BaY2Si3O10 (P21/m): theory against experiment

Volume. Calculations give 13.59 Å³/atom with r²SCAN, 13.62 Å³/atom with PBE0 and 13.63 Å³/atom with HSE06. In the lab it is 13.51 Å³/atom (293 K, diffraction).